According to r2SCAN, KPdPaS3 (space group Cmcm) has an E<sub>g</sub> (r2SCAN, no SOC) of 0.77 eV.
At the r2SCAN level, K5PaSe5 (space group C2/m) shows an E<sub>g</sub> (r2SCAN, no SOC) of 1.80 eV.
At the r2SCAN level, HfBa<sub>2</sub>S<sub>4</sub> (space group No. 62) shows an E<sub>g</sub> (r2SCAN, no SOC) of 2.86 eV.
According to r2SCAN, NH<sub>4</sub>HPO<sub>3</sub>F (space group No. 2) has an E<sub>g</sub> (r2SCAN, no SOC) of 6.30 eV.
According to r2SCAN, Cr<sub>3</sub>Ag<sub>8</sub>O<sub>12</sub>I<sub>2</sub> (space group No. 176) has an E<sub>g</sub> (r2SCAN, no SOC) of 1.58 eV.
According to r2SCAN, SnK<sub>2</sub>Te<sub>3</sub>O<sub>12</sub> (space group No. 166) has an E<sub>g</sub> (r2SCAN, no SOC) of 1.82 eV.
According to r2SCAN, C<sub>5</sub>H<sub>3</sub>NO<sub>3</sub>S (space group No. 33) has an E<sub>g</sub> (r2SCAN, no SOC) of 2.04 eV.
According to r2SCAN, Tc<sub>2</sub>HgO<sub>8</sub> (space group No. 164) has an E<sub>g</sub> (r2SCAN, no SOC) of 3.39 eV.
According to r2SCAN, CaMgO2 (space group Pnma) has an E<sub>g</sub> (r2SCAN, no SOC) of 4.07 eV.
At the r2SCAN level, AuAgK<sub>2</sub>F<sub>6</sub> (space group No. 139) shows an E<sub>g</sub> (r2SCAN, no SOC) of 0.29 eV.
At the r2SCAN level, ZrBa<sub>2</sub>H<sub>8</sub> (space group No. 62) shows an E<sub>g</sub> (r2SCAN, no SOC) of 3.18 eV.
At the r2SCAN level, liberite (lithium beryllium silicate) shows an E<sub>g</sub> (r2SCAN, no SOC) of 6.92 eV.
According to r2SCAN, SrBa<sub>2</sub>Na<sub>3</sub>As<sub>2</sub>P (space group No. 38) has an E<sub>g</sub> (r2SCAN, no SOC) of 1.40 eV.
According to r2SCAN, LiNbSiO5 (space group C2/c) has an E<sub>g</sub> (r2SCAN, no SOC) of 3.52 eV.
At the r2SCAN level, SrCl<sub>2</sub>·6H<sub>2</sub>O (space group No. 150) shows an E<sub>g</sub> (r2SCAN, no SOC) of 5.62 eV.
At the r2SCAN level, CuAgTlBr<sub>3</sub> (space group No. 11) shows an E<sub>g</sub> (r2SCAN, no SOC) of 2.11 eV.
According to r2SCAN, Ag2CuPS4 (space group I-4) has an E<sub>g</sub> (r2SCAN, no SOC) of 1.51 eV.
At the r2SCAN level, SnSeS (space group Pmn21) shows an E<sub>g</sub> (r2SCAN, no SOC) of 0.95 eV. Measurements on SnSeS (alloy, P-3m1) find a band gap of 1.59 eV (nanostructure, diffuse reflectance).
At the r2SCAN level, Ta4Ir5Sb5 (space group I-4) shows an E<sub>g</sub> (r2SCAN, no SOC) of 1.13 eV.
At the r2SCAN level, α-zinc pyrovanadate (space group No. 15) shows an E<sub>g</sub> (r2SCAN, no SOC) of 2.80 eV.
According to r2SCAN, UCr<sub>2</sub>Rb<sub>2</sub>O<sub>10</sub> (space group No. 2) has an E<sub>g</sub> (r2SCAN, no SOC) of 2.58 eV.
At the r2SCAN level, C<sub>18</sub>H<sub>17</sub>FN<sub>2</sub>O (space group No. 2) shows an E<sub>g</sub> (r2SCAN, no SOC) of 2.81 eV.
According to r2SCAN, Mg2HF3 (space group Amm2) has an E<sub>g</sub> (r2SCAN, no SOC) of 6.57 eV.
According to r2SCAN, Cs<sub>2</sub>As<sub>2</sub>O<sub>5</sub> (space group No. 1) has an E<sub>g</sub> (r2SCAN, no SOC) of 4.42 eV.
At the r2SCAN level, C<sub>5</sub>H<sub>11</sub>F<sub>3</sub>N<sub>2</sub> (space group No. 2) shows an E<sub>g</sub> (r2SCAN, no SOC) of 4.96 eV.
According to r2SCAN, SnGeO3 (space group R-3) has an E<sub>g</sub> (r2SCAN, no SOC) of 2.33 eV.
According to r2SCAN, SbAtBr<sub>2</sub> (space group No. 12) has an E<sub>g</sub> (r2SCAN, no SOC) of 1.88 eV.
According to r2SCAN, BaAuScTe2Se (space group Cmcm) has an E<sub>g</sub> (r2SCAN, no SOC) of 0.63 eV.
According to r2SCAN, BaCaSe2 (space group R3m) has an E<sub>g</sub> (r2SCAN, no SOC) of 2.36 eV.
At the r2SCAN level, SnPd<sub>2</sub>O<sub>6</sub> (space group No. 12) shows an E<sub>g</sub> (r2SCAN, no SOC) of 1.54 eV.
At the r2SCAN level, GaK<sub>4</sub>CsO<sub>4</sub> (space group No. 61) shows an E<sub>g</sub> (r2SCAN, no SOC) of 2.97 eV.
At the r2SCAN level, GaNaFr<sub>2</sub>F<sub>6</sub> (space group No. 166) shows an E<sub>g</sub> (r2SCAN, no SOC) of 6.78 eV.